Calculated properties

1. monoclinic Gd3O3Sb [C2/m, #12], at 5 GPa: GGA-PBEsol (remark: not the ground state) net magnetization 3.0 μB/atom
2. Au3BiO6 [Cmmm]: WC computed E_gap 0.0 eV
3. tetragonal AlGa2N4Y [I-4, #82]: r²SCAN hole eff. mass (directional harmonic avg.) 1.743 mₑ, Voigt–Reuss–Hill shear modulus 63.99 GPa, VRH Young's modulus 170.5 GPa, elastic stiffness constant C11 235.8 GPa, elastic stiffness constant C12 135.7 GPa
4. trigonal Ge4SSn2Te5 [P3m1, #156]: r²SCAN lowest Γ-point phonon frequency excluding acoustic modes (imaginary reported as negative) 26.62 1/cm
5. SrSc2O4 [C2/m]: r²SCAN+D3(BJ) ρ_calc 4.082 g/cm3, nearest-neighbor distance averaged over all atoms 2.059 Å, cell parameter a 19.97 Å, b lattice parameter 3.469 Å, lattice constant c 5.674 Å, angle between the a and c axes of the conventional cell 90.28 deg [lab value: SrSc2O4 (Pnma): density 4.59 g/cm³]
6. monoclinic MnSe4Ta2 [C2/m, #12]: PET-OMat-S (machine-learned potential) (remark: without LO-TO splitting) ω_max(Γ) 253 1/cm
7. cubic Al2Tm [Fd-3m, #227]: GGA-PBEsol (remark: doubtful: the run may have ended in a false, metastable or unconverged electronic or spin state) DOS within ~0.2 eV of E_F 4.021 states/eV per atom, spin polarization around the Fermi energy -88.43 %
8. monoclinic Ge2SeSnTe2 [Cm, #8], -1.5% uniaxial deformation along [010]: PET-OMAD-S (machine-learned potential) V/N 26 Å³ per atom
9. orthorhombic IrPdSr [Imma, #74]: GGA-PBEsol incompressibility 129 GPa
10. pyrite-type N2Si, -2.4% uniaxial deformation along [001]: r²SCAN+rVV10 (remark: doubtful) hole eff. mass (directional harmonic avg.) 0.716 mₑ
11. WFeB2 [Pnma], -1% uniaxial strain along [001]: r²SCAN cell parameter a 5.223 Å, b lattice parameter 3.201 Å, lattice constant c 8.701 Å, ρ_calc 11.93 g/cm3, nearest-neighbor distance averaged over all atoms 1.969 Å, distance from iron to the closest atom in its first coordination shell 2.010 Å
12. triclinic C8H6N2O2Se4 [P-1, #2]: rVV10 hole eff. mass (directional harmonic avg.) 0.396 mₑ
13. hexagonal Bi2CaHfO6 [P-6m2, #187]: r²SCAN formation enthalpy -2.2 eV per atom
14. Ga6P2BiSb3 [P3m1]: r²SCAN+D3(BJ) formation enthalpy -0.2 eV per atom
15. tetragonal Fe2Nb3W [P4/mmm, #123], ferromagnetic: HSE net magnetization 0.5 μB/atom
16. B2NSb, free-standing 2D crystal, isotropic in-plane strain of +2.25%: DFT-LDA (remark: without LO-TO splitting) ω_max(Γ) 1114 1/cm
17. CdMnSe2 [Cm], -0.8% biaxial strain in the (001) plane: r²SCAN (remark: doubtful) hole eff. mass (directional harmonic avg.) 0.439 mₑ
18. monoclinic MoReSe6Ta [Cm, #8]: r²SCAN+D3(BJ) electron effective mass 0.95 mₑ
19. γ-GaSe: LDA (VWN) computed E_gap 0.8 eV [lab value: band gap 2.1 eV (Photoluminescence)]
20. hexagonal HfSi2 [P6222, #180]: r²SCAN+SOC V/N 16 Å³ per atom [lab value: HfSi2 (Cmcm): volume 16.23 Å³/atom (diffraction)]
21. monoclinic Al2Cl2SSe [Pm, #6], -1.2% uniaxial deformation along [010]: HSE06+D3 cell parameter a 6.419 Å, b lattice parameter 3.659 Å, lattice constant c 6.428 Å, ρ_calc 2.595 g/cm3, nearest-neighbor distance averaged over all atoms 2.170 Å, distance from sulfur to the closest atom in its first coordination shell 2.301 Å
22. tetragonal Pd2Si2Sr [P4/nmm, #129]: SCAN+rVV10 V/N 18 Å³ per atom
23. orthorhombic PbTi3 [Cmcm, #63]: HSE formation enthalpy -0.1 eV per atom
24. rhombohedral Cd7HgSeTe7 [R3m, #160]: SevenNet-0 (machine-learned potential) (remark: without LO-TO splitting) ω_max(Γ) 162 1/cm
25. hexagonal AlPtV [P63/mmc, #194], AFM stacking of FM (0001) layers: PBEsol+SOC (remark: doubtful) highest spin moment of any atom 1.328 μB
26. Mo3SiC [Cmcm]: r²SCAN (remark: doubtful: it includes the strain energy of another functional's geometry) formation enthalpy -0.2 eV per atom
27. triclinic C10H6Se2 [P-1, #2], +2% (001) biaxial strain: PET-OMat-S+D3(BJ) (machine-learned potential) V/N 12 Å³ per atom [lab value: unstrained C10H6Se2 (P-1): volume 12.25 Å³/atom (298 K, diffraction)]
28. tetragonal PbSe2Te3Zn4 [I-4m2, #119]: HSE computed minimum vertical band gap 1.922 eV
29. hexagonal BiCu3 [P63/mmc, #194]: SG4 V/N 16 Å³ per atom
30. hexagonal GeNi7 [P-6m2, #187], +1.2% (0001) biaxial strain: SevenNet-l3i5 (machine-learned potential) V/N 11 Å³ per atom
31. S3SeSn2, free-standing 2D crystal: HSE electron effective mass 0.34 mₑ
32. monoclinic Cs3NaO8 [C2/m, #12]: r²SCAN formation enthalpy -0.8 eV per atom